HSE06 predicts that Al2AsSb [P3m1] (under 1 GPa) has a calculated smallest direct gap of 1.020 eV.

PBE0 gives Ga7N2P2As3 [R3m] (+1.5% (0001) biaxial strain) (remark: doubtful: the k-points may have missed a band edge, or a crossing of bands) a calculated smallest direct gap of 0.353 eV.

LDA predicts that MgGa2SiN4 [I-42m] (-1.5% biaxial strain in the (001) plane) has a calculated smallest direct gap of 3.261 eV.

r2SCAN predicts that Ba3Al2MoO9 [P-3m1] (under 6 GPa) has a calculated smallest direct gap of 2.012 eV.

DD-PBE0 predicts that alpha-Al4SiC4 ((0001) biaxial strain, ε∥ = +1.5%, ε⊥ = 0) has a calculated smallest direct gap of 2.635 eV. When unstrained Al4SiC4 (hexagonal wurtzite-type Al4SiC4, P63mc) is measured, the smallest direct gap is 3.2 eV (phase modulated spectroscopic ellipsometry).

TASK predicts that In3GaP3As [Amm2] (+2% biaxial strain in the (001) plane) has a calculated smallest direct gap of 1.236 eV.

PBEsol0 predicts that ZrCl4 [I-42m] has a calculated smallest direct gap of 6.656 eV.

LDA gives LiLaNI [R3m] a calculated smallest direct gap of 2.153 eV.

GW (G₀W₀@HSE06) gives Sc3InAl2N6 [P3m1] a calculated smallest direct gap of 2.731 eV.

PBEsol gives Mg4SSeTe2 [R3m] a calculated smallest direct gap of 1.495 eV.

HSE12s predicts that Ga2AlBP4 [R3m] (-0.75% biaxial strain in the (11-20) plane) has a calculated smallest direct gap of 1.612 eV.

PBEsol predicts that KB3S5 [P1] has a calculated smallest direct gap of 2.473 eV.

HSE06 gives Cs2LiInF6 [P-3m1] a calculated smallest direct gap of 7.732 eV.

r2SCAN+D4 predicts that InAlPAs [Pmm2] (constrained to the InGaPAs lattice) has a calculated smallest direct gap of 1.626 eV.

GW (G₀W₀@r2SCAN) gives Ba2CdO3 [Immm] (constrained to the Sr2CdO3 lattice) a calculated smallest direct gap of 3.654 eV.

PBEsol gives Ag4TeS7 [P1] (+3.6% (001) biaxial strain) a calculated smallest direct gap of 1.065 eV.

HSE06 gives K2AuAs [Cmcm] a calculated smallest direct gap of 1.577 eV, a hole mass (harmonic mean over directions) of 1.299 m_e, a shear modulus (Hill average) of 10.17 GPa, a Young's modulus (Hill average) of 26.35 GPa, a Poisson's ratio (Hill average) of 0.295 and a longitudinal speed of sound in a polycrystal of 2.693 km/s.

HSE06 predicts that cubic perovskite CsYbCl3 [Pm-3m] (ε_[110] = +0.8%, uniaxial) has a calculated smallest direct gap of 3.157 eV.

LDA gives MgZn3O4 [P-43m] (ε_[001] = -3%, uniaxial) a calculated smallest direct gap of 1.235 eV. Experimentally, Mg0.25Zn0.75O (alloy, wurtzite, P63mc) has a band gap of 3.8 eV (film, 300 K, optical absorption).

DD-r2SCANH predicts that MgHgS2 [R3m] has a calculated smallest direct gap of 1.964 eV.

evGW0@r2SCAN gives magnesium metasilicate [Ibam] ([001], [010] shear strain component = +1.12%) a calculated smallest direct gap of 8.060 eV. Experiment gives unstrained MgSiO3 (enstatite, Pbca) a band gap of 8.8 eV (300 K, normal-incidence specular reflectance).

HSE06 predicts that GaAl4P2As3 [I-4m2] has a calculated smallest direct gap of 2.284 eV.

LDA predicts that gallium orthoarsenate [Cmmm] has a calculated smallest direct gap of 0.841 eV.

AM05 gives Sr2ScNbO6 [C2/m] (+1.2% shear strain between [001] and [010]) a calculated smallest direct gap of 3.035 eV.

r2SCAN gives SrCa4CdSe6 [C2/m] a calculated smallest direct gap of 2.514 eV.

HSE06 gives YAgSeS [P3m1] ((0001) biaxial strain, ε∥ = +1%, ε⊥ = 0) a calculated smallest direct gap of 2.630 eV.

PBEsol gives B7P2As3Sb2 [R3m] ((11-20) biaxial strain, ε∥ = +3.6%, ε⊥ = 0) (remark: doubtful: the gap is so narrow that the bands may be crossed or inverted) a calculated smallest direct gap of 0.925 eV.

HSE06 gives LiIrO2 [P-3m1] a calculated smallest direct gap of 3.442 eV.

HSE06 predicts that MgBeGe2P4 [I-4] (-2% biaxial strain in the (110) plane) has a calculated smallest direct gap of 1.674 eV, an energy relative to the unstrained cell of 8.543 meV/atom and a mean in-plane stress, positive in tension of -3.520 GPa.

HSE06 predicts that Li2TlAlSe4 [I-4] has a calculated smallest direct gap of 2.420 eV.

evGW0@PBEsol predicts that K3SbTe3 [R3m] has a calculated smallest direct gap of 1.972 eV.

r2SCAN predicts that GaAlAsSb [Pmm2] (under 3 GPa) has a calculated smallest direct gap of 0.760 eV.